Simulation summary

compound	symmetry	system	experiment	method	remark	result
Cu2CoSiS4	I-42m	+1.6% biaxial strain in the (001) plane, other dimensions held	-	r2SCAN meta-GGA	-	maximum spin magnetic moment on a single atom 2.384 Bohr magnetons; strain-induced change in total energy 4.817 meV atom⁻¹; mean in-plane stress (negative in compression) 2.939 GPa
YBiMn2O7	Imma, #74	-	-	r2SCAN meta-GGA	-	maximum spin magnetic moment on a single atom 2.980 Bohr magnetons
MgMnBr4	-	sheet	-	DFT (PBE)	-	maximum spin magnetic moment on a single atom 4.352 Bohr magnetons
Y6Ni2Ga	Immm, #71	-	-	DFT (PBE)	-	maximum spin magnetic moment on a single atom 0.000 Bohr magnetons
Ba3IrMn2O9	R3m, #160	under biaxial strain of -3% in the (0001) plane	-	DFT (PBEsol)	-	maximum spin magnetic moment on a single atom 2.180 Bohr magnetons; mean in-plane stress (negative in compression) -8.823 GPa
PbSrFeBiO6	F-43m, #216	at 3 GPa	-	DFT (PBEsol)	not the ground state	maximum spin magnetic moment on a single atom 2.373 Bohr magnetons
MgNiTi2O6	R3, #146	+2% biaxial strain in (0001), no Poisson relaxation	-	DFT (PBEsol)	-	maximum spin magnetic moment on a single atom 1.511 Bohr magnetons; strain-induced change in total energy 11.46 meV atom⁻¹; mean in-plane stress (negative in compression) 9.011 GPa
MnSe	R-3m	at 2 GPa	-	LAK	-	maximum spin magnetic moment on a single atom 4.347 Bohr magnetons
KCaCrF6	P321, #150	-	-	r2SCAN meta-GGA	-	maximum spin magnetic moment on a single atom 2.870 Bohr magnetons
GdMn3Pb2	P6/mmm, #191	-	-	PBE+U	-	maximum spin magnetic moment on a single atom 7.160 Bohr magnetons
Ta2Ni2Ga	P4/mbm, #127	-	-	DFT (PBE)	-	maximum spin magnetic moment on a single atom 0.000 Bohr magnetons
Gd2GaAlO6	R3, #146	-	-	DFT (PBEsol)	-	maximum spin magnetic moment on a single atom 6.780 Bohr magnetons
CuVP2O8	P21/m, #11	-	-	r2SCAN meta-GGA	-	maximum spin magnetic moment on a single atom 1.060 Bohr magnetons
CdCl2-type CoCl2	R-3m	-0.8% uniaxial strain along [11-20]	unstrained CoCl2 (rhombohedral, R-3m): ordered moment = 3.1 μB (for Co, neutron diffraction)	vdW-DF-cx	-	maximum spin magnetic moment on a single atom 2.452 Bohr magnetons; strain-induced change in total energy 0.075 meV atom⁻¹; uniaxial stress (tension positive) -0.184 GPa
NiO	-	sheet, -0.75% biaxial strain in its plane	-	HSE03	doubtful: the cells may be in different spin or electronic states, so their differences needn't come from the stated change	maximum spin magnetic moment on a single atom 0.016 Bohr magnetons
Ni4TiSiO8	F-43m	on the lattice of Ni4TiGeO8	-	HSE06 hybrid DFT	-	maximum spin magnetic moment on a single atom 1.700 Bohr magnetons
MnPS3	C2/m	+3% biaxial strain in the (001) plane, other dimensions held	unstrained MnPS3 (C2/m): ordered moment = 4.43 μB (for Mn, by neutron diffraction)	DFT-LDA	-	maximum spin magnetic moment on a single atom 4.223 Bohr magnetons
CrCl3	-	sheet, biaxially strained in plane by +3%	-	DFT (PBE)	-	maximum spin magnetic moment on a single atom 3.166 Bohr magnetons; strain-induced change in total energy 10.50 meV atom⁻¹; average in-plane stress (tensile positive) 1.334 N/m
La2RuAlO6	P4/mmm, #123	-	-	vdW-DF	doubtful	maximum spin magnetic moment on a single atom 0.306 Bohr magnetons
Tl3CrO3	I-43m, #217	-	-	PBE+U	-	maximum spin magnetic moment on a single atom 2.890 Bohr magnetons
Fe6PdNi	P4/mmm	-4.5% biaxial strain in the (001) plane	-	DFT (PBEsol)	-	maximum spin magnetic moment on a single atom 2.669 Bohr magnetons; strain-induced change in total energy 4.302 meV atom⁻¹; mean in-plane stress (negative in compression) -0.884 GPa
double perovskite La2CrFeO6	R-3, #148	-1.5% [1-100] uniaxial strain	-	DFT (PBEsol)	-	maximum spin magnetic moment on a single atom 3.759 Bohr magnetons; strain-induced change in total energy -0.701 meV atom⁻¹; uniaxial stress (tension positive) -0.268 GPa
CuVAsO6	Cc, #9	-	-	DFT (PBE)	-	maximum spin magnetic moment on a single atom 0.596 Bohr magnetons
Sc3Mn2Sn7	Cmmm, #65	-	-	DFT (PBE)	-	maximum spin magnetic moment on a single atom 2.350 Bohr magnetons